Computed values

We ran DFT-LDA on Mn2P2S3Se3 (Cm) and found that its mean atomic volume is 20.3 A^3/atom.

We ran optB88-vdW on titanium dioxide(B) (+2.4% biaxial strain in the (010) plane) and found that its mean atomic volume is 12.5 A^3/atom. As measured, unstrained TiO2 (P42/mnm) has a volume of 10.39 Å³/atom (300 K, diffraction).

When CuAl2-type RhZr2 (-1.5% biaxial strain in the (001) plane) is calculated with PET-OMat-S (machine-learned potential), the mean atomic volume is 19.9 A^3/atom.

We ran PET-OMat-S (machine-learned potential) on HfWN2 (P-6) (-2.25% biaxial strain in the (0001) plane) and found that its mean atomic volume is 11.3 A^3/atom.